GGA-PBEsol run on Y6P3TeS2 in C2/m, +3.38% shear strain between [100] and [010] (remark: without LO-TO splitting) finished: highest optical phonon frequency at Γ = 351 cm⁻¹
PET-MAD-S 1.6 (machine-learned potential) run on Al2S3 in R-3c, at 4 GPa (remark: without LO-TO splitting) finished: highest optical phonon frequency at Γ = 442 cm⁻¹
r2SCAN+D3(BJ)-ATM run on SrCaZr2N4 in P4mm (remark: without LO-TO splitting) finished: highest optical phonon frequency at Γ = 754 cm⁻¹
PET-OMat-S (machine-learned potential) run on VPt5 in Cmmm (remark: without LO-TO splitting) finished: highest optical phonon frequency at Γ = 202 cm⁻¹
GGA-PBEsol run on FeIr7 in Fm-3m (remark: not the ground state; without LO-TO splitting) finished: highest optical phonon frequency at Γ = 213 cm⁻¹
rigid-ion Morse (force field) run on BaSr2NiO4 in C2/c, at 7.5 GPa (remark: without LO-TO splitting) finished: highest optical phonon frequency at Γ = 716 cm⁻¹
r²SCAN run on TaPd2Al in P4/mmm, +2% biaxial strain in the (001) plane (remark: without LO-TO splitting) finished: highest optical phonon frequency at Γ = 290 cm⁻¹
MACE-MPA-0 (machine-learned potential) run on Mg2GeZn2O5 in R3m, on the lattice of Mg2CdZn2O5 (remark: without LO-TO splitting) finished: highest optical phonon frequency at Γ = 544 cm⁻¹
optB88-vdW run on Cu3Si in Pm-3m, on the lattice of Cu3Ge (remark: without LO-TO splitting) finished: highest optical phonon frequency at Γ = 212 cm⁻¹
GGA-PBEsol run on Na3Ta2NbO9 in Cmmm (remark: without LO-TO splitting) finished: highest optical phonon frequency at Γ = 920 cm⁻¹
rSCAN run on HfPdGe in F-43m (remark: without LO-TO splitting) finished: highest optical phonon frequency at Γ = 204 cm⁻¹
r²SCAN run on tetragonal CaWO4 (remark: without LO-TO splitting) finished: highest optical phonon frequency at Γ = 925 cm⁻¹ [experiment: highest zone-centre phonon 912 cm⁻¹ (scheelite, quoted from earlier observation)]
SevenNet-0 (machine-learned potential) run on Cs2AuCuSe2 in C2/m (remark: without LO-TO splitting) finished: highest optical phonon frequency at Γ = 256 cm⁻¹
r²SCAN run on stannite-type Cu2CdSnSe4, +4.5% uniaxial strain along [001] (remark: without LO-TO splitting) finished: highest optical phonon frequency at Γ = 225 cm⁻¹
PET-OMat-S+D3(BJ) (machine-learned potential) run on NaH2N in P-42_1m, -0.5% biaxial strain in the (001) plane (remark: without LO-TO splitting) finished: highest optical phonon frequency at Γ = 3302 cm⁻¹ [experiment: unstrained NaH2N (Fddd): highest zone-centre phonon 3258 cm⁻¹ (powder, 295 K, Raman spectroscopy)]
PET-OMat-S (machine-learned potential) run on WRuNi2 in P4/mmm (remark: without LO-TO splitting) finished: highest optical phonon frequency at Γ = 244 cm⁻¹
HSE run on NbMnFe in Imma (remark: without LO-TO splitting) finished: highest optical phonon frequency at Γ = 332 cm⁻¹
r²SCAN run on gamma′-TaCo3, +0.8% biaxial strain in the (111) plane (remark: without LO-TO splitting) finished: highest optical phonon frequency at Γ = 275 cm⁻¹
GGA-PBEsol run on Rb2AuCuSe2 in C2/m (remark: without LO-TO splitting) finished: highest optical phonon frequency at Γ = 316 cm⁻¹
PET-OMat-S (machine-learned potential) run on RuCu8 in I4/mmm (remark: without LO-TO splitting) finished: highest optical phonon frequency at Γ = 222 cm⁻¹
MACE-MPA-0 (machine-learned potential) run on KLu2NbO6 in C2/m (remark: without LO-TO splitting) finished: highest optical phonon frequency at Γ = 761 cm⁻¹
r²SCAN run on LaAuOS in Cmme (remark: without LO-TO splitting) finished: highest optical phonon frequency at Γ = 448 cm⁻¹
rVV10 run on In3GaTe2SeS in Cm, +2.25% shear strain between [001] and [010] (remark: without LO-TO splitting) finished: highest optical phonon frequency at Γ = 260 cm⁻¹
GGA-PBEsol run on ZnHgTi2O6 in R3 (remark: without LO-TO splitting) finished: highest optical phonon frequency at Γ = 674 cm⁻¹
GGA-PBEsol run on IrAgCu2 in P4/mmm, at 10 GPa (remark: without LO-TO splitting) finished: highest optical phonon frequency at Γ = 258 cm⁻¹
GGA-PBEsol run on RbTl2NbSe4 in I-42m (remark: without LO-TO splitting) finished: highest optical phonon frequency at Γ = 313 cm⁻¹
SevenNet-0 (machine-learned potential) run on Hf2GaAs3 in P-4m2 (remark: without LO-TO splitting) finished: highest optical phonon frequency at Γ = 187 cm⁻¹
vdW-DF-cx run on BN in P-6m2, +0.5% uniaxial strain along [0001] (remark: without LO-TO splitting) finished: highest optical phonon frequency at Γ = 1386 cm⁻¹ [experiment: unstrained BN (hexagonal, P63/mmc): highest zone-centre phonon 1370 cm⁻¹ (Lorentz oscillator parameters from literature infrared data)]
r²SCAN run on CaCdSi in F-43m (remark: without LO-TO splitting) finished: highest optical phonon frequency at Γ = 282 cm⁻¹
GGA-PBEsol run on GaAl2BAs4 in P3m1 (remark: without LO-TO splitting) finished: highest optical phonon frequency at Γ = 607 cm⁻¹
rVV10 run on Hf2Sn3S4Se6 in P3m1 (remark: without LO-TO splitting) finished: highest optical phonon frequency at Γ = 306 cm⁻¹
r²SCAN run on Cs2H2S in C2/c (remark: without LO-TO splitting) finished: highest optical phonon frequency at Γ = 4297 cm⁻¹